formula, space group, system, theory, remark, result, expt.
BiAlO3, R3m, -1.2% biaxial strain in the (0001) plane, revPBE, -, volume 11.7 Å³/atom, -
EuAl2Si2, "P-3m1, trigonal", +1% strain applied along the [0001] axis, WC, -, magnetic moment 1.37 μB/atom, "unstrained EuAl2Si2 (P-3m1): saturation moment per atom 1.4 μB (single crystal, in a saturating field, 2 K, SQUID magnetisation)"
niobium phosphide (NbP), "I41md, tetragonal", +2% strain applied along the [001] axis, PET-OMat-S+D3(BJ) (machine-learned potential), -, volume 15.8 Å³/atom, -
Mg2CdSbCl3, "P4/mmm, tetragonal", -, PBE, -, formation energy -1.01 eV/atom, -
HfZr2MoO8, "Pmm2, orthorhombic", -, PBEsol, doubtful, largest spin moment on one atom 1.705 μB, -
Rb2FCl, "Pma2, orthorhombic", "-1.5% [100] uniaxial strain, lateral dimensions fixed", PBE, -, mean distance to the nearest neighbour 2.847 Å; shortest distance from Cl to its first shell of neighbours 3.121 Å; longest distance from Cl to its first shell of neighbours 3.302 Å, -
Ni2MnGa, Fm-3m, +0.75% uniaxial strain along [111], PBE, -, density of states within about 0.2 eV of the Fermi level 0.678 states/eV per atom; mean Fermi velocity 4.235 10⁵ m/s; spin polarisation near the Fermi level -33.22 %; largest spin moment on one atom 3.228 μB, "unstrained Ni2MnGa (Fm-3m): ordered moment 3.05 μB (for Mn, 220 K, powder neutron diffraction)"
Sb2SSeTe, "R3m, rhombohedral", -2.25% biaxial strain parallel to (0001), PBE0, "doubtful: the step to a band edge, which was taken from another method's bands, may not hold here", theoretical band gap 0.95 eV, -
elemental silver (Ag), "C2/m, monoclinic", "biaxially strained by +2.4% in the (001) plane, cell otherwise fixed", SCC-DFTB (tight binding), -, "density of states within about 0.2 eV of the Fermi level 0.350 states/eV per atom; mean Fermi velocity 11.44 10⁵ m/s; energy relative to the unstrained cell 14.25 meV/atom; mean in-plane stress, positive in tension 4.693 GPa", -
InSnTe2, "P4/mmm, tetragonal", -, PET-OMat-S (machine-learned potential), -, formation energy -0.30 eV/atom, -
CaMgB8, "Pmn21, orthorhombic", -, MACE-MPA-0 (machine-learned potential), -, formation energy -0.14 eV/atom, -
MnCoPtNi, "Pmm2, orthorhombic", -, PBEsol, -, density of states within about 0.2 eV of the Fermi level 1.133 states/eV per atom; mean Fermi velocity 2.296 10⁵ m/s; spin polarisation near the Fermi level -14.83 %; largest spin moment on one atom 3.199 μB, -
MgZnGe2O6, "R3, rhombohedral", -, MACE-MPA-0 (machine-learned potential), -, volume 10.2 Å³/atom, -
CdHg3S2Se2, P3m1, -, PET-OMAD-S (machine-learned potential), -, volume 26.9 Å³/atom, -
4H-SiC, P63mc, -, PBEsol, -, volume 10.5 Å³/atom, "SiC (24-layer polytype, R3m): volume 10.37 Å³/atom (diffraction)"
YScTa2O8, "P2, monoclinic", "+1.6% [010] uniaxial strain, lateral dimensions fixed", PBEsol, doubtful, hole mass (harmonic mean over directions) 2.961 m_e, -
SrGeP2, "P3m1, trigonal", -, PET-OMat-S (machine-learned potential), -, elastic constant C11 33.13 GPa; elastic constant C12 28.79 GPa; elastic constant C13 25.69 GPa; elastic constant C33 101.5 GPa; elastic constant C44 -8.96 GPa, -
PbZrO3, Pm-3m, at 20 GPa, PET-OMat-S (machine-learned potential), -, volume 13.2 Å³/atom, "PbZrO3 (Pbam) at ambient pressure: volume 14.27 Å³/atom (100 K, diffraction)"
ZnGeN2, P3m1, +0.75% biaxial strain in the (0001) plane, HSE06, -, theoretical smallest direct gap 0.451 eV, "unstrained ZnGeN2 (Pna21): band gap 3.2 eV (powder, diffuse reflectance at room temperature)"
Pb3ZrSn2O9, "P-3m1, trigonal", -, MACE-MPA-0 (machine-learned potential), -, volume 14.3 Å³/atom, -
CdHgZn2S4, "P3m1, trigonal", -, PBE, -, volume 23.3 Å³/atom, -
tetragonal rutile stannic oxide, -, +2% biaxial strain parallel to (001), PBEsol, -, volume 12.9 Å³/atom, unstrained SnO2 (P42/mnm): volume 11.92 Å³/atom (diffraction)
CaMg2As2, "P-3m1, trigonal", -, WC, -, volume 23.2 Å³/atom, volume 23.26 Å³/atom (diffraction)
GeTeO4, "Cmmm, orthorhombic", -, PBE, -, theoretical band gap 0.52 eV, -